Formula, Symmetry, Case, Functional, Remark, Result, experiment
ilmenite-type manganese metagermanate, R3̄, "point defect In_Ge, substituted fraction x = 1/8", HSE06, -, calculated widest gap near the Fermi level 2.407 eV; calculated gap between filled and empty levels 0.000 eV; net spin moment of the cell 1 μB; largest spin moment on one atom 4.551 μB, -
(010) zinc orthosilicate surface, Pbam, 14.1-Å-thick slab, PBE, doubtful: it includes the strain energy of another functional's geometry, surface energy 0.95 J/m2, -
marcasite-type ruthenium diantimonide, -, "point defect Fe_Ru, -2.4% equibiaxial strain parallel to (001), Fe doping level 12.5%", PW91, "doubtful: the moment doesn't fit the electron count, so bands are partly filled on this k-mesh", net spin moment of the cell 0.555 μB; largest spin moment on one atom 0.777 μB, -
(100) ThAgPO surface, P4/nmm, 5.9-Å-thick slab, r2SCAN, -, surface energy 1.58 J/m2, -
GeSi₅N₈, I4̄, -, HSE06+D3(BJ), -, calculated widest gap near the Fermi level 5.131 eV; calculated gap between filled and empty levels 5.131 eV, -
CoPtGeSi, P2₁, -, r2SCAN, -, density of states within about 0.2 eV of the Fermi level 0.474 states/eV per atom, -
Y₂Sc₂AlPN₄, Imm2, -, PBEsol, -, calculated gap between filled and empty levels 0.000 eV, -
lead zirconate titanate 50/50, I4/m, -, PBE, -, formation energy -2.36 eV/atom, -
beta-nickel monoaluminide, -, -, PBEsol, -, volume 11.7 Å³/atom, volume = 11.96 Å³/atom (diffraction)
Pb₂STe, R3̄m, "point defect V_S[0], 28-atom cell, μi = μi(pure element)", PET-MAD-S 1.6 (machine-learned potential), -, formation energy 2.47 eV, -
KMo₂AgC₂, P6̄m2, "point defect Cu_Ag, substituted fraction x = 1/4", PBE, -, lattice constant a 3.156 Å; lattice constant c 10.87 Å; mean distance from the doped site to its 12 nearest neighbours 3.035 Å; change in volume per atom -1.292 %, -
MnFePtNi, P4mm, "(110) surface, 5.7 Å film", PBEsol, -, mean distance to the nearest neighbour 2.472 Å; distance between the film's outermost nuclei 4.206 Å; shortest distance between two atoms 2.360 Å, -
Rh, Fm-3m, "(111) surface, 8.9 Å film", PBE, -, work function 5.13 eV, "work function = 5.46 eV (single crystal, (111) face, recommended value from a review of measurements)"
(100) hafnium germanate surface, Cmmm, 13.0-Å-thick slab, PBE, -, electron affinity 6.71 eV, -
elemental tin, -, "(100) slab, about 12 Å thick, with indium in place of the outermost tin", PBE+SOC, "doubtful: the k-mesh, or the interpolation on it, may be too coarse", density of states within about 0.2 eV of the Fermi level 0.530 states/eV per atom, -
(110) BaFe₂S₃ surface, Cmcm, 13.6-Å-thick slab, PBE, doubtful, density of states within about 0.2 eV of the Fermi level 0.674 states/eV per atom, -
carbon, Fd3̄m, -, PBEsol, -, calculated band gap 4.03 eV, "band gap = 5.45 eV (diamond, undoped)"
ZrSnS₄, P2/m, "point defect P_S (next to 2 Sn and 1 Zr), x_P = 25%", PBE+D3(BJ), -, lattice constant a 5.217 Å; lattice constant b 3.680 Å; lattice constant c 6.715 Å; mean distance from the doped site to its 3 nearest neighbours 2.643 Å; change in volume per atom -4.689 %, -
(001) β-lithium sulphate surface, P2₁/c, 7.9-Å-thick slab, LDA, -, calculated band gap 5.78 eV, -
(110) PbSn₄Se₅ surface, I4/mmm, 9.0-Å-thick slab, r2SCAN+rVV10, doubtful: it includes the strain energy of another functional's geometry, surface energy 0.34 J/m2, -
LuGaO₃, P6₃/mmc, -, PBEsol, -, volume 11.7 Å³/atom, -
(010) B₄N₃P surface, Cm, 4.1-Å-thick slab, r2SCAN, -, ionization energy 6.04 eV, -
(110) Rb₂NaCoF₆ surface, Fm3̄m, 6.1-Å-thick slab, HSE06, -, largest spin moment on one atom 3.291 μB, -
(010) BaAu₂PbO₄ surface, C2/m, 5.7-Å-thick slab, revPBE, -, work function 4.19 eV, -